DFT results

formula  space group  case  measured  functional  calculated bandgap energy [eV]
trigonal intermetallic SrScIr₂Ga₂  P3̄m1, trigonal  -  -  vdW-DF2  0.00
CsCl-type strontium monotelluride  Pm3̄m, cubic  at 3 GPa  SrTe (Fm-3m) at ambient pressure: smallest direct gap = 3.6 eV (optical spectroscopy)  HSE06  0.94